DFT results

In experiments on BaO (Fm-3m) at ambient pressure, the band gap is 3.8 eV. Calculations on rock-salt BaO (space group Fm3̄m) (under 4 GPa) with GW (G0W0@PBE) yield a calculated Eg of 3.12 eV.
Calculations on SrAgOF (space group P4/nmm) (at 4 GPa) with PBE yield a lattice constant a of 3.773 Å, a lattice parameter c of 8.563 Å, a density ρ of 6.279 g/cc, an avg. NN distance rNN of 2.467 Å, a shortest bond length from F to its first coordination sphere of 2.420 Å and a maximum first-shell F–neighbour separation r_max of 2.668 Å.
With TPSS, we obtain for tetragonal WO₃ (space group P4/nmm) (remark: doubtful: it includes the strain energy of another functional's geometry) an energy per atom referenced to the Pbca structure of 2.06 meV per atom.
Calculations on tetragonal Ni₆PtFe (space group P4/mmm) (uniaxial strain ε = -0.75% along [001]) with SevenNet-0 (machine-learned potential) yield an E_strain of 0.144 meV per atom and a tension-positive uniaxial stress of -0.520 GPa.
Calculations on rhombohedral Ni₄Pt₂Fe (space group R3̄m) (biaxially strained by -2.4% in the (0001) plane) with RPBE yield a net magnetic moment μ of 0.84 Bohr magnetons per atom.
As measured, ZrN (Fm-3m) has a bulk modulus of 216 GPa (single crystal, from measured single-crystal elastic constants). With rVV10, we obtain for rock-salt ZrN (space group Fm3̄m) a B0 of 242 GPa.
Calculations on monoclinic Hf₃ZrSi₈ (space group Cm) with PBE (remark: doubtful: it includes the strain energy of another functional's geometry) yield a ΔHf of -0.59 eV/atom.
Calculations on MnP-type NiSi (+1% strain along the [010] axis, no transverse cell relaxation) with PBEsol yield a N(E) within ~0.2 eV of EF of 0.245 states/eV per atom, an E_strain of 0.928 meV per atom and a tension-positive uniaxial stress of 2.380 GPa.
Calculations on CsCuH2O2 (space group C2) with r2SCAN yield a me* of 0.69 mₑ.
With MACE-MPA-0 (machine-learned potential), we obtain for orthorhombic Sn₂CSiO₈ (space group Cmmm) a B0 of 96 GPa.
Calculations on scheelite HfGeO₄ (-1.5% strain along the [100] axis, no transverse cell relaxation) with RPBE (remark: doubtful) yield a reciprocal of the direction-averaged inverse hole effective mass of 1.384 mₑ.
With PBEsol, we obtain for hexagonal BiSe (space group P6₃/mmc) (with the lattice vectors of InSe) a calculated Eg of 0.00 eV.
With LDA, we obtain for monoclinic Cr₅Te₈ (space group C2/m) (biaxially strained by -1% in the (001) plane) (remark: doubtful) a N(E) within ~0.4 eV of EF of 0.488 states/eV per atom.
With PET-MAD-S 1.6 (machine-learned potential), we obtain for trigonal ZnCdSSe (space group P3m1) a cell volume per atom of 24.0 Å³/atom.
Calculations on Zr4Ti3N7 (space group C2/m) (+2% biaxial strain in the (001) plane) with MACE-MPA-0 (machine-learned potential) yield an E_strain of 11.68 meV per atom and a mean in-plane stress (negative in compression) of 8.300 GPa.
With rev-vdW-DF2, we obtain for Sn2Ge2SSe3 (space group Pm) (-3% biaxial strain in the (001) plane) an E_strain of 13.34 meV per atom and a mean in-plane stress (negative in compression) of -2.713 GPa.